Compound & Symmetry & Case & experiment & Functional & Result \\
\hline
cubic ScAgCuSi & #216 & - & - & HSEsol & density of states within about 0.2 eV of the Fermi level 0.240 states/eV per atom; mean Fermi velocity 9.250 10⁵ m/s \\
cubic Mo$_7$Ge & #200 & - & - & r2SCAN & density 9.960 g/cm³; mean distance to the nearest neighbour 2.547 Å; lattice constant a 4.988 Å; mean distance from the Mo site to its first shell of neighbours 2.885 Å \\
trigonal S & #154 & uniaxially strained by +1.5% along [0001], zero transverse strain & - & TASK & calculated smallest direct gap 2.969 eV \\
hexagonal PtAuGa & #194 & at the lattice parameters of PtNiGa & - & PBEsol & density of states within about 0.2 eV of the Fermi level 0.303 states/eV per atom \\
tetragonal Ta$_4$AlSi & #97 & - & - & r2SCAN & resistivity from phonons at 300 K (in the basal plane) 64.86 μΩ cm; resistivity from phonons at 300 K (along c) 25.93 μΩ cm; electron-phonon coupling constant λ 0.540; electrons' mean free path at 300 K 3.415 nm \\
orthorhombic ordered Sr$_{0.5}$Ca$_{0.5}$Mn$_2$Ge$_2$ & #65 & - & - & PBEsol & energy of formation -0.33 eV/atom \\
cubic PdNiIn$_2$ & #225 & - & - & BEEF-vdW & lowest optical phonon at the zone centre (negative if imaginary) 91.28 cm⁻¹ \\
monoclinic Na$_3$TaO$_4$ & #12 & - & - & r2SCAN+D3(BJ)-ATM & mean electronic relative permittivity 3.330; long-wavelength refractive index (mean over directions) 1.825 \\
tetragonal ordered InP$_{0.25}$As$_{0.25}$Sb$_{0.5}$ & #121 & - & - & PBEsol+D3(BJ) & calculated band gap 0.00 eV \\
tetragonal CsRbCaCl$_4$ & #107 & +1.2% equibiaxial strain in (001) & - & HSE06+BSE & binding energy of the lowest direct exciton 1.091 eV; energy of the lowest bright exciton 5.276 eV; refractive index at 589 nm with excitons 1.741 \\
monoclinic Na$_2$GeSeTe & #11 & - & - & revM06 & calculated smallest direct gap 2.981 eV \\
1T-PdSe$_2$ & #164 & under +0.75% shear between [0001] and [1-100] & unstrained PdSe2 (layered pentagonal, Pbca): band gap 0.49 eV (300 K, photoconductor spectral response) & HSE06 & calculated band gap 0.00 eV \\